DFT results

ordered Ta0.25Nb0.75CoP in No. 6, under 6 GPa by DFT (PBEsol) -> calculated bandgap energy 0.00 eV
tetragonal MgF2, under biaxial strain of -3% in the (001) plane by r2SCAN+D3(BJ) -> atomic volume 10.2 Å^3/atom; vs lab value: unstrained MgF2 (P42/mnm): volume 10.73 Å³/atom (diffraction)
ordered Mg0.5Cd0.5S0.5Se0.5 in No. 160 by DFT-LDA -> calculated bandgap energy 1.13 eV
CdZn2STe2 in No. 21, under biaxial strain of -2% in the (001) plane by DFT-LDA -> atomic volume 23.1 Å^3/atom
elpasolite Cs2AgBiCl6 by HSE06 hybrid DFT -> cell length a 10.89 angstrom, D_calc 4.090 g/cc, mean NN distance 2.937 angstrom, d_min(Ag–first shell) 2.742 angstrom, first-shell Ag bond distance (max.) 2.742 angstrom; vs lab value: a = 10.777 Å (double perovskite)
Ba3Fe2CuO8 in Pmmm by MS0 -> total magnetic moment per atom 0.58 Bohr magnetons per atom
Ga2Al4AsSb5 in No. 25 by MS-B86bl -> conduction-band effective mass 0.14 m_e
AlB2-type TaB2 by DFT (PBEsol) -> Debye temperature Θ_D from the average sound velocity 659.9 K; vs lab value: Debye temperature 452 K (calorimetric, low temperature, acoustic modes only convention, low-temperature heat capacity)
4H-SiC, relaxed from P63mc polymorph 2 by HSE06 hybrid DFT -> calculated lowest direct bandgap 4.375 eV; vs lab value: SiC (cubic, F-43m): smallest direct gap 6.0 eV (300 K)
D024 TiPt3 in No. 194, under biaxial strain of -1% in the (0001) plane by r2SCAN-L (remark: doubtful: the average over energy may be far from the value at the Fermi level itself, and can even change the other way) -> DOS near E_F (about ±0.4 eV) 0.558 states/eV per atom
Ca2AuO2Cl in No. 166, +2% (0001) biaxial strain, out-of-plane dimension fixed by HSE06 hybrid DFT (remark: doubtful: the k-points may have missed a band edge, or a crossing of bands) -> calculated bandgap energy 4.13 eV
Na2LiCoH6 in No. 164 by DFT (PBEsol) -> atomic volume 10.3 Å^3/atom
TiS2 in R-3m, at 2 GPa by DFT-LDA -> atomic volume 18.3 Å^3/atom; vs lab value: TiS2 (C2/m) at ambient pressure: volume 39.12 Å³/atom (diffraction)
Ba2RuCdN in No. 123 by r2SCAN meta-GGA -> atomic volume 26.1 Å^3/atom
Be2SnPbP4 in I-4 by HSE06 hybrid DFT -> calculated bandgap energy 0.85 eV
YAgSe2 in No. 12, under biaxial strain of +1.5% in the (100) plane by SCAN+rVV10 (remark: doubtful) -> conduction-band effective mass 1.02 m_e